Calculated properties

CrOCl in Pmmn was studied in rVV10 (remark: in its own antiferromagnetic order), where its magnetic moment equals 0.00 μB per atom.
Within B3LYP, FeV2O4 in Fd-3m is found to have a magnetic moment of 1.14 μB per atom. When FeV2O4 (Fd-3m) is measured, the saturation moment per atom is 0.151 μB (spinel, 4 K).
Within HSE06+D3, CeRh₃ in Pm3̄m is found to have a magnetic moment of 0.00 μB per atom.
Within optB86b-vdW, TiOBr in Pmmn is found to have a magnetic moment of 0.00 μB per atom.
rock-salt EuS in Fm-3m was studied in r2SCAN+D4, where its magnetic moment equals 3.50 μB per atom. Experimentally, it has a saturation moment per atom of 3.44 μB (NaCl type, 0 K).
Within r2SCAN+rVV10, LiEuPSe₄ in Ama2 (remark: in its own antiferromagnetic order) is found to have a magnetic moment of 0.00 μB per atom.
blue bronze K₃Mo₁₀O₃₀ was studied in B3LYP, where its magnetic moment equals 0.00 μB per atom.
NaOsO₃ in Pnma was studied in optB86b-vdW (remark: in its own antiferromagnetic order), where its magnetic moment equals 0.00 μB per atom.
AlB2-type CrB₂ was studied in hybrid DFT (HSE06), where its magnetic moment equals 0.77 μB per atom.
T1-Mo₅Si₃ was studied in DFT (r2SCAN), where its magnetic moment equals 0.00 μB per atom.
EuF3 in Pnma was studied in r2SCAN0, where its magnetic moment equals 1.50 μB per atom.
Cu4O3 in I41/amd was studied in SCAN (remark: in its own antiferromagnetic order), where its magnetic moment equals 0.00 μB per atom.
Within r2SCANh, C40 VSi₂ in P6₄22 is found to have a magnetic moment of 0.14 μB per atom.
TiRh in P4/mmm was studied in optB88-vdW, where its magnetic moment equals 0.00 μB per atom.
fct FePt was studied in BLYP, where its magnetic moment equals 1.66 μB per atom. Measurements on it find a net moment of 1.7 μB/atom.
Within PBE0, tetragonal EuVO₄ in I4₁/amd is found to have a magnetic moment of 1.00 μB per atom.
LaV₂Al₂₀ in Fd3̄m was studied in PBE+D3, where its magnetic moment equals 0.00 μB per atom.
Cr₅Si₃ in I4/mcm was studied in r2SCAN-L (remark: in its own antiferromagnetic order), where its magnetic moment equals 0.00 μB per atom.
Within DFT (r2SCAN), Na₂Ti₂As₂O in I4/mmm (remark: in its own antiferromagnetic order) is found to have a magnetic moment of 0.00 μB per atom.
Within r2SCAN0, rock-salt UO is found to have a magnetic moment of 1.16 μB per atom.
hexagonal CrH in P63/mmc was studied in PBE+D3, where its magnetic moment equals 0.00 μB per atom.
Cr₇C₃ in Pnma was studied in r2SCAN-L, where its magnetic moment equals 0.00 μB per atom.
Within DFT-PBEsol, Cu₂MnAl Heusler alloy in Fm3̄m is found to have a magnetic moment of 0.85 μB per atom. Measurements on it find a saturation moment per atom of 1.03 μB (Heusler, 0 K).
MnNb2O6 in Pbcn was studied in revPBE+D3 (remark: D3 may have made this false; in its own antiferromagnetic order), where its magnetic moment equals 0.00 μB per atom.